Simulation summary

- trigonal Pb$_{2}$SnZr$_{3}$O$_{9}$ (space group P-3m1): PBE+U effective mass of electrons 0.31 mₑ
- orthorhombic Pb$_{2}$FeNbO$_{6}$ (space group Pmm2), spins antiparallel between neighbouring (010) planes: B3LYP computed band gap E$_{g}$ 2.89 eV; vs lab value: PbFe0.5Nb0.5O3 (perovskite, Cm): band gap 2.67 eV (ceramic)
- L12 Cu$_{3}$Ag (space group Pm-3m), -2% (001) biaxial strain: DFT (PBEsol) average volume per atom 12.5 Å^3/atom
- tetragonal Pt$_{2}$CuAl (space group P4/mmm), uniaxial strain ε = -1.5% along [110]: DFT-LDA N(E) within ~0.2 eV of E$_{F}$ 0.187 states/eV per atom, average v$_{F}$ 5.778 10⁵ m/s, ΔE vs. the undeformed cell 2.976 meV/atom
- monoclinic Ge$_{2}$SSe (space group P2$_{1}$/m), (001) biaxial strain, ε$_{∥}$ = +3.6%, ε$_{⊥}$ = 0: DFT-LDA effective mass of electrons 0.26 mₑ
- TaVO5 (space group Pm), at 3 GPa: r2SCAN meta-GGA (remark: doubtful) shortest O–X distance (X in the first shell) 1.664 angstrom, longest O–X distance (X = first-shell neighbor) 2.127 angstrom
- rhombohedral Hf$_{3}$Au$_{4}$ (space group R-3): SevenNet-0 (machine-learned potential) Hill shear modulus 18.72 GPa, isotropic Young's modulus in the Voigt–Reuss–Hill (VRH) scheme 53.96 GPa, C11 180.1 GPa, C12 148.6 GPa, C13 130.8 GPa, C33 192.4 GPa
- orthorhombic Ga$_{3}$AlP$_{4}$ (space group Amm2), -2% (001) biaxial strain: PBEsol+D3 effective mass of electrons 0.39 mₑ
- YIn2Ga9N12 (space group P1): DFT (PBE) computed minimum direct band gap 1.188 eV
- AgCu7O4 (space group C2/m): r2SCAN meta-GGA directional harmonic mean hole mass ⟨1/m$_{h}$*⟩⁻¹ 0.646 mₑ
- tetragonal SrPd$_{2}$Ga$_{2}$ (space group I4/mmm): DFT (PBE) min. optical phonon freq. at Γ (imag. as negative) 62.20 1/cm
- tetragonal La$_{3}$RuAl$_{2}$O$_{9}$ (space group P4/mmm): MACE-MPA-0 (machine-learned potential) (remark: without LO-TO splitting) highest Γ-point phonon frequency 756 1/cm
- orthorhombic Ni$_{2}$PdIn$_{3}$ (space group Cmmm), +3% (001) biaxial strain: rSCAN average volume per atom 18.9 Å^3/atom
- MoPt2Si3 (space group Pmc21), -2.25% uniaxial strain along [001]: DFT (PBEsol) N(E) within ~0.4 eV of E$_{F}$ 0.210 states/eV per atom
- hexagonal WMoN$_{2}$ (space group P6$_{3}$/mmc): PET-OMat-S (machine-learned potential) Hill shear modulus 200.4 GPa, isotropic Young's modulus in the Voigt–Reuss–Hill (VRH) scheme 510.9 GPa, C11 615.5 GPa, C12 267.2 GPa, C13 226.3 GPa, C33 738.1 GPa
- orthorhombic SnSi$_{7}$ (space group Amm2): DFT (PBEsol) average volume per atom 21.7 Å^3/atom
- B2 PtAl (space group Pm-3m), +0.75% biaxial strain in the (001) plane: DFT-LDA N(E) within ~0.2 eV of E$_{F}$ 0.333 states/eV per atom, ΔE vs. the undeformed cell 0.744 meV/atom, half-trace of the in-plane stress tensor (compression negative) 0.429 GPa
- Pt2FeVO6 (space group C2/c): r2SCAN meta-GGA largest local spin magnetic moment μ$_{spin}$ 3.950 Bohr magnetons
- trigonal VSn$_{3}$S$_{4}$Se$_{4}$ (space group P-3m1), uniaxial strain ε = -1% along [1-100]: PBE+D3(BJ) N(E) within ~0.4 eV of E$_{F}$ 0.250 states/eV per atom, spin polarization ratio near the Fermi energy 65.91 %, largest local spin magnetic moment μ$_{spin}$ 1.264 Bohr magnetons, ΔE vs. the undeformed cell 0.640 meV/atom, uniaxial tensile stress (negative in compression) -0.961 GPa
- monoclinic SnSi$_{11}$ (space group Cm), -1.5% (001) biaxial strain: DFT (PBEsol) cell parameter a 20.00 angstrom, unit cell dimension b 3.846 angstrom, c 6.818 angstrom, crystal density 2.860 g/cc, avg. NN distance r$_{NN}$ 2.348 angstrom, shortest Sn–X distance (X in the first shell) 2.490 angstrom
- rhombohedral TaTiSi$_{2}$ (space group R-3m), -3% (0001) biaxial strain: PET-OMat-S (machine-learned potential) ΔE vs. the undeformed cell 8.546 meV/atom, half-trace of the in-plane stress tensor (compression negative) -2.992 GPa
- tetragonal Y$_{2}$AlInN$_{4}$ (space group I-4m2): AM05 (remark: doubtful: it includes the strain energy of another functional's geometry) E$_{f}$ -0.94 eV atom⁻¹
- tetragonal PbCaTi$_{2}$O$_{6}$ (space group I-42m): MACE-MPA-0 (machine-learned potential) E$_{f}$ -2.85 eV atom⁻¹
- trigonal GeHf$_{3}$C$_{3}$Sn (space group P3m1): PET-OMat-S (machine-learned potential) (remark: without LO-TO splitting) highest Γ-point phonon frequency 676 1/cm